Calculated properties

Task: estimate the r²SCAN result for KAlC2O6 [R-3].
Answer: average volume per atom 11 Å³/atom

Q: What does r2SCAN+rVV10 give for Ag2KCs2Cl5 [Immm]?
A: The heat of formation is -1.6 eV/atom.

Task: estimate the r2SCAN0 result for LaRb3Br6 [R-3].
Answer: average volume per atom 46 Å³/atom

Task: estimate the r²SCAN result for RuLu [Pm-3m].
Answer: average volume per atom 18 Å³/atom
As measured, it has a volume of 18.45 Å³/atom (diffraction).

Q: What does HSE06 give for MgN6 [P-4n2]?
A: The theoretical bandgap energy is 5.4 eV.

Task: estimate the GGA-PBE result for EuB6 [Pm-3m].
Answer: shear modulus 105 GPa and modulus of elasticity in tension 257 GPa

Q: What does r2SCAN+rVV10 give for RbScSe2 [R-3m]?
A: The density ρ is 4.42 g cm⁻³, the energy relative to competing phases is -64 meV per atom and the crystal binding energy relative to isolated atoms is 4.48 eV/atom.

Task: estimate the r²SCAN result for Ni3Mn2La [P6/mmm].
Answer: net spin moment 1.4 μB/atom

Task: estimate the r2SCAN+rVV10 result for RuTiSrNaO6 [C2/m].
Answer: largest atom-resolved magnetic moment 1.42 μ_B, magnetization 0.00 T and E(lowest non-FM order) − E(FM) -127 meV per magnetic atom

Q: What does r2SCAN+rVV10 give for Cs2TlBiSb2 [Pmn21]?
A: The net spin moment is 0.0 μB/atom.

Task: estimate the HSE06 result for RbGeBr3 [Pna2_1].
Answer: theoretical lowest direct bandgap 2.52 eV

Task: estimate the r²SCAN result for FeSrO3 [P6_3/mmc].
Answer: heat of formation -2.3 eV/atom